Relaxed structures from a DFT study of Ce on Si's site in Si (Fd-3m)

They can include metastable forms and reference structures, such as a clean host or a free molecule. Learned potentials proposed many of the starting structures, and made any amorphous part.

A periodic cell (CeSi127, charge -1, atomic moments summing to 0.8 μB), relaxed in r2SCAN with forces of up to 0.12 eV/Å left:
128
Lattice="10.8887 -10.8887 0 10.8887 0 10.8887 0 -10.8887 10.8887" pbc="T T T"
Ce 11.942 -10.609 1.618
Si 10.028 -8.663 1.986
Si 7.425 -6.064 2.042
Si 4.72 -3.361 2.041
Si 2.878 -1.516 2.862
Si 8.836 -10.151 3.369
Si 6.125 -7.479 3.407
Si 3.402 -4.766 3.407
Si 11.535 -13.035 3.494
Si 10.199 -11.539 4.747
Si 12.898 -8.837 4.747
Si 7.481 -8.845 4.778
Si 4.757 -6.128 4.772
Si 10.206 -6.119 4.777
Si 2.052 -3.458 4.828
Si 7.488 -3.396 4.771
Si 4.81 -0.692 4.819
Si 8.841 -12.916 6.108
Si 14.297 -12.937 6.144
Si 6.117 -10.199 6.129
Si 11.571 -10.211 6.132
Si 3.392 -7.479 6.139
Si 8.842 -7.481 6.135
Si 6.12 -4.76 6.13
Si 11.564 -15.695 6.18
Si 10.202 -14.28 7.477
Si 7.482 -11.565 7.483
Si 12.934 -11.574 7.499
Si 4.756 -8.848 7.485
Si 10.206 -8.845 7.492
Si 15.639 -8.842 7.476
Si 2.024 -6.16 7.538
Si 7.479 -6.12 7.498
Si 12.924 -6.122 7.483
Si 4.766 -3.405 7.51
Si 10.207 -3.398 7.484
Si 7.516 -0.664 7.535
Si 8.835 -15.628 8.835
Si 6.118 -12.92 8.847
Si 11.576 -18.416 8.902
Si 14.289 -15.662 8.861
Si 11.563 -12.931 8.85
Si 17.024 -12.929 8.862
Si 3.38 -10.167 8.854
Si 8.842 -10.207 8.851
Si 14.292 -10.204 8.851
Si 6.113 -7.484 8.851
Si 11.569 -7.482 8.852
Si 8.844 -4.755 8.851
Si 10.197 -16.993 10.189
Si 7.471 -14.286 10.211
Si 12.926 -14.292 10.214
Si 10.204 -11.569 10.213
Si 15.654 -11.566 10.215
Si 4.757 -11.536 10.185
Si 7.48 -8.843 10.213
Si 12.931 -8.844 10.213
Si 18.353 -8.836 10.189
Si 4.761 -6.127 10.229
Si 10.204 -6.12 10.213
Si 15.646 -6.111 10.21
Si 7.489 -3.401 10.23
Si 12.896 -3.396 10.186
Si 1.973 -8.933 10.271
Si 10.287 -0.616 10.257
Si 14.258 -18.398 11.533
Si 8.728 -18.256 11.52
Si 3.391 -12.919 11.493
Si 19.76 -12.898 11.533
Si 11.557 -15.651 11.57
Si 17.015 -15.655 11.576
Si 6.085 -15.614 11.573
Si 8.838 -12.928 11.571
Si 14.287 -12.926 11.572
Si 6.122 -10.209 11.577
Si 11.565 -10.204 11.574
Si 17.012 -10.197 11.57
Si 8.844 -7.484 11.575
Si 14.29 -7.478 11.571
Si 11.57 -4.763 11.578
Si 12.925 -17.023 12.917
Si 10.2 -14.288 12.934
Si 15.651 -14.29 12.932
Si 7.487 -11.568 12.941
Si 12.927 -11.566 12.937
Si 18.386 -11.563 12.917
Si 4.762 -8.824 12.919
Si 10.203 -8.844 12.94
Si 15.65 -8.839 12.935
Si 7.486 -6.125 12.943
Si 12.93 -6.127 12.942
Si 10.187 -3.401 12.92
Si 11.513 -18.361 14.258
Si 17.015 -18.378 14.298
Si 8.839 -15.651 14.296
Si 14.277 -15.652 14.283
Si 19.739 -15.653 14.298
Si 6.126 -12.93 14.293
Si 11.561 -12.927 14.296
Si 17.014 -12.916 14.283
Si 8.842 -10.204 14.3
Si 14.288 -10.2 14.296
Si 11.564 -7.483 14.3
Si 14.387 -21.058 14.375
Si 15.647 -17.007 15.644
Si 18.368 -14.287 15.644
Si 12.926 -14.288 15.656
Si 10.204 -11.565 15.663
Si 15.65 -11.565 15.656
Si 7.484 -8.848 15.671
Si 12.925 -8.843 15.663
Si 10.207 -6.126 15.67
Si 14.277 -18.369 16.996
Si 19.735 -18.376 17.024
Si 11.56 -15.645 17.016
Si 17.005 -15.645 17.012
Si 8.839 -12.92 17.028
Si 14.281 -12.919 17.018
Si 11.565 -10.205 17.026
Si 17.05 -21.096 17.064
Si 18.367 -17.007 18.373
Si 15.644 -14.284 18.376
Si 12.925 -11.564 18.393
Si 10.206 -8.845 18.395
Si 16.987 -18.364 19.723
Si 14.28 -15.645 19.735
Si 11.527 -12.912 19.738
Si 19.772 -21.102 19.784

A periodic cell (CeSi53, charge +2, net moment 2 μB), relaxed in HSE06 with forces of up to 0.20 eV/Å left:
54
Lattice="8.1665 -8.1665 0 8.1665 0 8.1665 0 -8.1665 8.1665" pbc="T T T"
Ce 8.808 -7.451 1.809
Si 4.823 -3.455 2.061
Si 6.899 -5.544 2.429
Si 2.556 -1.2 2.357
Si 8.84 -10.304 3.427
Si 6.004 -7.482 3.444
Si 3.394 -4.794 3.39
Si 7.515 -8.812 4.716
Si 10.168 -6.16 4.707
Si 4.691 -6.107 4.837
Si 2.075 -3.452 4.795
Si 7.47 -3.328 4.835
Si 4.816 -0.711 4.792
Si 6.121 -10.21 6.036
Si 8.841 -12.993 6.106
Si 11.586 -10.22 6.125
Si 3.329 -7.51 6.148
Si 8.844 -7.484 6.122
Si 6.109 -4.745 6.138
Si 7.537 -11.52 7.384
Si 10.218 -8.852 7.448
Si 4.807 -8.823 7.414
Si 12.886 -6.169 7.386
Si 10.189 -3.447 7.414
Si 1.876 -6.27 7.494
Si 7.481 -6.115 7.458
Si 4.76 -3.397 7.506
Si 7.62 -0.535 7.481
Si 6.084 -12.883 8.634
Si 3.513 -10.317 8.687
Si 11.495 -13 8.753
Si 8.845 -10.195 8.813
Si 14.358 -10.139 8.759
Si 6.137 -7.493 8.818
Si 11.56 -7.48 8.814
Si 8.855 -4.772 8.82
Si 10.212 -11.576 10.125
Si 12.937 -8.849 10.129
Si 4.754 -6.118 10.122
Si 7.481 -3.393 10.128
Si 7.499 -8.839 10.172
Si 10.205 -6.132 10.173
Si 14.287 -12.928 11.499
Si 11.569 -10.209 11.506
Si 8.851 -7.486 11.54
Si 11.665 -15.651 11.583
Si 8.84 -12.814 11.603
Si 6.162 -10.194 11.556
Si 12.929 -11.57 12.84
Si 10.221 -8.854 12.869
Si 7.478 -6.112 12.855
Si 11.567 -12.932 14.197
Si 14.355 -15.64 14.27
Si 8.881 -10.137 14.311

A periodic cell (CeSi53, charge -1, net moment 1 μB), relaxed in HSE06:
54
Lattice="8.1665 -8.1665 0 8.1665 0 8.1665 0 -8.1665 8.1665" pbc="T T T"
Ce 9.171 -7.867 1.617
Si 7.263 -5.893 1.987
Si 4.655 -3.32 2.009
Si 2.894 -1.527 2.865
Si 6.09 -7.424 3.346
Si 3.392 -4.765 3.395
Si 8.818 -10.299 3.501
Si 7.463 -8.795 4.71
Si 4.732 -6.136 4.74
Si 10.131 -6.104 4.713
Si 7.48 -3.375 4.738
Si 2.037 -3.484 4.84
Si 4.804 -0.7 4.818
Si 6.091 -10.178 6.066
Si 8.822 -7.478 6.119
Si 3.351 -7.437 6.106
Si 6.101 -4.752 6.089
Si 8.823 -12.99 6.172
Si 11.565 -10.225 6.151
Si 7.449 -11.545 7.423
Si 4.735 -8.801 7.421
Si 12.89 -6.111 7.417
Si 10.141 -3.397 7.419
Si 10.191 -8.846 7.471
Si 1.907 -6.254 7.516
Si 7.451 -6.11 7.463
Si 4.76 -3.414 7.499
Si 7.602 -0.575 7.496
Si 3.312 -10.145 8.74
Si 11.502 -12.976 8.755
Si 5.964 -12.799 8.754
Si 8.807 -10.207 8.819
Si 14.326 -10.159 8.753
Si 6.098 -7.491 8.833
Si 11.553 -7.466 8.817
Si 8.834 -4.761 8.832
Si 10.19 -11.58 10.146
Si 12.94 -8.835 10.143
Si 7.458 -8.853 10.195
Si 4.724 -6.114 10.16
Si 10.194 -6.123 10.195
Si 7.471 -3.375 10.162
Si 8.776 -12.892 11.518
Si 14.271 -12.922 11.542
Si 11.545 -10.187 11.501
Si 6.095 -10.22 11.557
Si 8.822 -7.485 11.557
Si 11.629 -15.62 11.661
Si 12.896 -11.548 12.869
Si 10.199 -8.847 12.899
Si 7.456 -6.12 12.909
Si 11.524 -12.911 14.232
Si 14.32 -15.66 14.331
Si 8.792 -10.176 14.266

A periodic cell (CeSi53), relaxed in HSE06 with forces of up to 0.13 eV/Å left:
54
Lattice="8.1665 -8.1665 0 8.1665 0 8.1665 0 -8.1665 8.1665" pbc="T T T"
Ce 9.064 -7.744 1.737
Si 7.138 -5.784 2.073
Si 4.612 -3.272 2.051
Si 2.806 -1.454 2.696
Si 6.072 -7.461 3.359
Si 3.376 -4.774 3.406
Si 8.831 -10.342 3.493
Si 7.491 -8.809 4.703
Si 10.15 -6.143 4.701
Si 7.474 -3.392 4.745
Si 4.739 -6.131 4.751
Si 2.026 -3.51 4.866
Si 4.846 -0.68 4.857
Si 6.104 -10.187 6.048
Si 11.573 -10.229 6.136
Si 8.832 -7.487 6.119
Si 3.338 -7.442 6.101
Si 6.104 -4.757 6.096
Si 8.821 -13.016 6.206
Si 7.457 -11.536 7.428
Si 4.763 -8.788 7.39
Si 12.881 -6.113 7.424
Si 10.13 -3.423 7.383
Si 10.2 -8.854 7.464
Si 7.46 -6.116 7.454
Si 4.762 -3.417 7.495
Si 7.636 -0.574 7.538
Si 1.905 -6.289 7.554
Si 11.509 -12.987 8.75
Si 5.923 -12.751 8.739
Si 14.335 -10.167 8.749
Si 3.31 -10.141 8.653
Si 8.817 -10.206 8.822
Si 6.113 -7.495 8.824
Si 11.551 -7.473 8.82
Si 8.839 -4.77 8.823
Si 10.206 -11.582 10.134
Si 12.935 -8.855 10.132
Si 4.742 -6.119 10.148
Si 7.469 -3.396 10.149
Si 7.47 -8.846 10.192
Si 10.19 -6.127 10.191
Si 8.81 -12.891 11.523
Si 14.282 -12.936 11.542
Si 11.55 -10.199 11.502
Si 6.11 -10.199 11.57
Si 8.827 -7.484 11.562
Si 11.678 -15.648 11.653
Si 12.906 -11.559 12.86
Si 10.203 -8.854 12.89
Si 7.466 -6.123 12.92
Si 11.531 -12.928 14.21
Si 8.79 -10.167 14.257
Si 14.356 -15.647 14.369

A periodic cell (CeSi53, charge -1, net moment 1 μB), relaxed in HSE06 with forces of up to 0.14 eV/Å left:
54
Lattice="8.1665 -8.1665 0 8.1665 0 8.1665 0 -8.1665 8.1665" pbc="T T T"
Ce 9.109 -7.925 1.618
Si 7.28 -5.893 2.003
Si 4.647 -3.313 2
Si 2.883 -1.514 2.841
Si 6.095 -7.427 3.35
Si 3.397 -4.764 3.4
Si 8.825 -10.311 3.515
Si 7.47 -8.797 4.717
Si 4.736 -6.141 4.749
Si 10.129 -6.102 4.708
Si 7.484 -3.369 4.734
Si 4.785 -0.687 4.796
Si 2.036 -3.497 4.855
Si 6.096 -10.18 6.07
Si 11.567 -10.22 6.146
Si 8.827 -7.472 6.119
Si 3.342 -7.431 6.119
Si 6.107 -4.747 6.09
Si 8.828 -13.007 6.194
Si 7.453 -11.55 7.43
Si 4.734 -8.8 7.42
Si 12.892 -6.108 7.418
Si 10.142 -3.401 7.409
Si 10.194 -8.841 7.47
Si 7.455 -6.109 7.463
Si 4.76 -3.41 7.497
Si 7.585 -0.577 7.47
Si 1.901 -6.271 7.556
Si 14.329 -10.158 8.75
Si 3.299 -10.141 8.725
Si 11.506 -12.973 8.758
Si 5.975 -12.811 8.764
Si 8.812 -10.204 8.819
Si 6.101 -7.489 8.829
Si 11.557 -7.464 8.819
Si 8.838 -4.758 8.829
Si 10.195 -11.576 10.147
Si 12.945 -8.834 10.143
Si 7.461 -8.849 10.194
Si 4.73 -6.11 10.158
Si 10.197 -6.118 10.194
Si 7.477 -3.372 10.16
Si 8.783 -12.886 11.521
Si 14.278 -12.92 11.54
Si 11.549 -10.184 11.504
Si 11.61 -15.61 11.634
Si 6.09 -10.216 11.555
Si 8.826 -7.481 11.559
Si 12.902 -11.547 12.869
Si 10.202 -8.844 12.903
Si 7.46 -6.116 12.911
Si 11.528 -12.915 14.226
Si 14.306 -15.656 14.315
Si 8.791 -10.175 14.263

A periodic cell (CeSi53, charge +2, net moment 2 μB), relaxed in DD-RSH-CAM with forces of up to 0.13 eV/Å left:
54
Lattice="8.1665 -8.1665 0 8.1665 0 8.1665 0 -8.1665 8.1665" pbc="T T T"
Ce 8.751 -7.379 1.838
Si 4.9 -3.538 2.139
Si 2.519 -1.163 2.233
Si 6.811 -5.455 2.457
Si 8.849 -10.281 3.387
Si 5.97 -7.453 3.443
Si 3.378 -4.817 3.425
Si 7.515 -8.79 4.679
Si 10.146 -6.159 4.672
Si 2.06 -3.429 4.781
Si 4.795 -0.697 4.777
Si 4.665 -6.126 4.888
Si 7.488 -3.302 4.888
Si 6.134 -10.197 6.002
Si 8.849 -12.994 6.099
Si 11.58 -10.214 6.12
Si 8.842 -7.483 6.108
Si 3.32 -7.541 6.199
Si 6.11 -4.748 6.151
Si 7.548 -11.499 7.358
Si 4.824 -8.861 7.433
Si 10.213 -8.847 7.442
Si 12.867 -6.182 7.36
Si 10.226 -3.469 7.431
Si 1.864 -6.27 7.514
Si 7.486 -6.123 7.46
Si 4.755 -3.391 7.505
Si 7.627 -0.517 7.507
Si 6.136 -12.933 8.561
Si 3.612 -10.419 8.72
Si 11.492 -12.995 8.752
Si 8.846 -10.192 8.812
Si 14.356 -10.134 8.757
Si 6.144 -7.502 8.82
Si 11.558 -7.481 8.812
Si 8.862 -4.781 8.822
Si 10.21 -11.57 10.127
Si 12.932 -8.847 10.13
Si 4.757 -6.119 10.112
Si 7.483 -3.395 10.117
Si 7.503 -8.844 10.177
Si 10.206 -6.14 10.178
Si 11.644 -15.658 11.544
Si 14.292 -12.931 11.486
Si 11.568 -10.206 11.513
Si 8.856 -7.496 11.549
Si 8.81 -12.776 11.606
Si 6.181 -10.184 11.59
Si 12.935 -11.576 12.829
Si 10.223 -8.859 12.887
Si 7.48 -6.115 12.851
Si 11.557 -12.946 14.163
Si 14.358 -15.651 14.264
Si 8.909 -10.13 14.364

A periodic cell (CeSi53, net moment 2 μB), relaxed in DD-RSH-CAM with forces of up to 0.11 eV/Å left:
54
Lattice="8.1665 -8.1665 0 8.1665 0 8.1665 0 -8.1665 8.1665" pbc="T T T"
Ce 9.046 -7.736 1.744
Si 4.619 -3.282 2.042
Si 7.124 -5.771 2.122
Si 2.818 -1.464 2.703
Si 6.064 -7.469 3.372
Si 3.379 -4.775 3.399
Si 8.832 -10.343 3.491
Si 7.492 -8.814 4.706
Si 10.153 -6.145 4.699
Si 4.73 -6.131 4.758
Si 7.474 -3.382 4.75
Si 4.844 -0.686 4.846
Si 2.031 -3.51 4.86
Si 6.103 -10.194 6.047
Si 11.568 -10.223 6.132
Si 8.833 -7.487 6.116
Si 3.337 -7.447 6.113
Si 6.113 -4.764 6.098
Si 8.82 -13.012 6.199
Si 7.461 -11.537 7.428
Si 4.765 -8.796 7.394
Si 12.881 -6.116 7.421
Si 10.136 -3.425 7.385
Si 10.198 -8.851 7.464
Si 7.466 -6.121 7.46
Si 4.762 -3.416 7.483
Si 7.634 -0.563 7.537
Si 1.896 -6.287 7.554
Si 11.508 -12.986 8.743
Si 5.937 -12.767 8.736
Si 14.335 -10.164 8.742
Si 3.308 -10.142 8.656
Si 8.818 -10.204 8.821
Si 6.111 -7.496 8.825
Si 11.552 -7.472 8.819
Si 8.841 -4.767 8.824
Si 10.205 -11.582 10.13
Si 12.936 -8.854 10.129
Si 4.74 -6.116 10.145
Si 7.469 -3.391 10.147
Si 7.47 -8.847 10.19
Si 10.191 -6.127 10.188
Si 8.818 -12.882 11.534
Si 14.281 -12.933 11.541
Si 11.545 -10.193 11.5
Si 11.679 -15.646 11.648
Si 6.11 -10.203 11.561
Si 8.829 -7.485 11.556
Si 12.902 -11.555 12.852
Si 10.2 -8.85 12.894
Si 7.467 -6.125 12.913
Si 11.536 -12.926 14.205
Si 8.794 -10.164 14.268
Si 14.35 -15.648 14.36

A periodic cell (CeSi53, charge -1, net moment 1 μB), relaxed in DD-RSH-CAM:
54
Lattice="8.1665 -8.1665 0 8.1665 0 8.1665 0 -8.1665 8.1665" pbc="T T T"
Ce 9.136 -7.846 1.64
Si 7.24 -5.865 2.028
Si 4.647 -3.315 1.999
Si 2.895 -1.53 2.857
Si 6.086 -7.435 3.352
Si 3.394 -4.769 3.392
Si 8.818 -10.304 3.501
Si 7.468 -8.799 4.717
Si 4.734 -6.138 4.742
Si 10.134 -6.108 4.719
Si 7.482 -3.374 4.736
Si 2.04 -3.485 4.839
Si 4.801 -0.695 4.811
Si 6.089 -10.183 6.071
Si 11.57 -10.227 6.148
Si 8.828 -7.482 6.125
Si 3.346 -7.43 6.107
Si 6.105 -4.753 6.093
Si 8.831 -12.999 6.173
Si 7.459 -11.549 7.42
Si 4.731 -8.795 7.42
Si 12.892 -6.121 7.415
Si 10.134 -3.396 7.417
Si 10.196 -8.852 7.471
Si 1.905 -6.263 7.528
Si 7.455 -6.114 7.463
Si 4.763 -3.414 7.5
Si 7.607 -0.573 7.494
Si 5.965 -12.8 8.745
Si 14.329 -10.156 8.749
Si 3.288 -10.126 8.733
Si 11.501 -12.976 8.751
Si 8.813 -10.209 8.821
Si 6.1 -7.492 8.833
Si 11.553 -7.473 8.818
Si 8.834 -4.763 8.833
Si 10.195 -11.58 10.144
Si 12.942 -8.839 10.14
Si 7.463 -8.853 10.194
Si 4.723 -6.114 10.152
Si 10.194 -6.127 10.192
Si 7.472 -3.372 10.155
Si 8.789 -12.886 11.525
Si 14.272 -12.922 11.534
Si 11.547 -10.188 11.502
Si 11.626 -15.618 11.65
Si 6.094 -10.22 11.554
Si 8.824 -7.487 11.558
Si 12.899 -11.55 12.866
Si 10.202 -8.847 12.9
Si 7.459 -6.117 12.902
Si 11.529 -12.908 14.236
Si 14.326 -15.663 14.324
Si 8.787 -10.173 14.263
